First-principles data

When La₆InPb₃ (#25) is calculated with PBEsol (remark: without LO-TO splitting), the highest Γ-point phonon frequency is 134 cm⁻¹.
We ran GFN1-xTB (tight binding) on eta-Ti3N2 (R-3m) (at 10 GPa) (remark: without LO-TO splitting) and found that its highest Γ-point phonon frequency is 446 cm⁻¹.
We ran HSE06 on Sr2CuO3 (Immm) (+2% uniaxial strain along [001], other dimensions held) (remark: without LO-TO splitting) and found that its highest Γ-point phonon frequency is 515 cm⁻¹.
In the lab, unstrained MoO3 (orthorhombic alpha, Pnma) shows a highest zone-centre phonon of 996 cm⁻¹ (300 K, micro-Raman). We ran PBEsol on β′-MoO₃ (+2.25% shear, axes [010] and [001]) (remark: without LO-TO splitting) and found that its highest Γ-point phonon frequency is 1018 cm⁻¹.
When BaNiGe (#129) is calculated with PBEsol (remark: without LO-TO splitting), the highest Γ-point phonon frequency is 252 cm⁻¹.
When MgCd₂S₂Te (#156) ((0001) in-plane biaxial strain of +4.5%) is calculated with r2SCAN (remark: without LO-TO splitting), the highest Γ-point phonon frequency is 293 cm⁻¹.
When Ni2VPO7 (Cm) is calculated with MACE-MPA-0 (machine-learned potential) (remark: without LO-TO splitting), the highest Γ-point phonon frequency is 1021 cm⁻¹.
Experimentally, unstrained Si3N4 (P63/m) has a highest zone-centre phonon of 1047 cm⁻¹ (Raman). When beta-Si3N4 (P63/m) (+3.38% shear strain between [0001] and [11-20]) is calculated with r2SCAN (remark: without LO-TO splitting), the highest Γ-point phonon frequency is 1069 cm⁻¹.
We ran WC on WC-type ZrTe (remark: without LO-TO splitting) and found that its highest Γ-point phonon frequency is 203 cm⁻¹.
In the lab, SiC (3C (zinc blende), F-43m) shows a highest zone-centre phonon of 797.5 cm⁻¹ (292 K, FTIR reflectance). When 2H-SiC (P63mc) is calculated with PBEsol (remark: without LO-TO splitting), the highest Γ-point phonon frequency is 828 cm⁻¹.
When Cs₂SrCdCl₆ (#225) ((110) in-plane biaxial strain of -0.8%) is calculated with r2SCAN (remark: without LO-TO splitting), the highest Γ-point phonon frequency is 287 cm⁻¹.
We ran r2SCAN on Hf₅BN₄ (#87) (remark: without LO-TO splitting) and found that its highest Γ-point phonon frequency is 682 cm⁻¹.